Simulation summary

formula, space group, method, result, observed
D019 Mg0.75Cd0.25, -, r2SCAN, lattice parameter a 6.295 Å; lattice parameter c 4.978 Å, a = 6.31 Å (hP8)
orthorhombic BaBr2, "Pnma, orthorhombic", r2SCANh, lattice parameter a 8.328 Å; cell parameter along the b axis 4.992 Å; lattice parameter c 9.979 Å, "a = 8.276, b = 4.956, c = 9.919 Å (diffraction, on the paper's own axes)"
MnGa4, "Im-3m, cubic", vdW-DF2, lattice parameter a 5.804 Å, "a = 5.596 Å (cubic PtHg4 type, 300 K, powder X-ray diffraction)"
CaAlSiN3, "Cc, monoclinic", PBE, lattice parameter a 9.919 Å; cell parameter along the b axis 5.691 Å; lattice parameter c 5.073 Å, -
Cd4As2I3, "Pa-3, cubic", MS2, lattice parameter a 13.038 Å, a = 12.993 Å (diffraction)
cubic Laves phase HfCo2, -, PBEsol, lattice parameter a 6.773 Å, "a = 6.896 Å (C15, 298 K)"
MoPt, "Pmma, orthorhombic", r2SCAN+D3, lattice parameter a 4.458 Å; cell parameter along the b axis 2.717 Å; lattice parameter c 4.929 Å, "a = 4.475, b = 2.729, c = 4.914 Å (on the paper's own axes)"
NdPt2, Fd-3m, HSE06, lattice parameter a 7.738 Å, a = 7.694 Å (C15 Cu2Mg type)
Tl4PbTe3, "I4/mcm, tetragonal", PBE, lattice parameter a 8.992 Å; lattice parameter c 13.482 Å, a = 8.856 Å (tetragonal)
thenardite (Na2SO4), -, HSE06, lattice parameter a 5.887 Å; cell parameter along the b axis 9.862 Å; lattice parameter c 12.323 Å, "a = 5.868, b = 9.829, c = 12.302 Å (diffraction, on the paper's own axes)"
L12 PdCu3, "Pm-3m, cubic", vdW-DF-cx, lattice parameter a 3.669 Å, a = 3.65 Å (L1_2)
Tb4GaSbS9, Aea2, PBE0, lattice parameter a 13.509 Å; cell parameter along the b axis 13.873 Å; lattice parameter c 14.150 Å, "a = 13.53, b = 13.85, c = 14.05 Å (293 K, diffraction, on the paper's own axes)"